Cd5ZnTe6 (P31m) by PBEsol → cell parameter a 7.823 Å, c 7.417 Å
GeBiSbTe4 (R3m) by rev-vdW-DF2 → cell parameter a 4.315 Å, c 41.54 Å, density ρ 6.795 g/cc, average nearest-neighbor distance ⟨d_NN⟩ 3.011 Å, average interlayer distance d 13.85 Å
T2-MgAl2C2 (P-3m1) by PBEsol → cell parameter a 3.375 Å, c 5.772 Å; vs experimental value: a = 3.377, c = 5.807 Å (single crystal, single-crystal X-ray diffraction)
Sb2S3 (R-3m), As replacing S (6-fold site), 1-in-21 doping, with +1.5% equibiaxial strain parallel to (0001) by PBE+D3(BJ) → cell parameter a 3.938 Å, c 26.63 Å, mean dopant–neighbour distance over the 6 closest atoms 2.857 Å, lattice volume change on a per-atom basis -0.506 %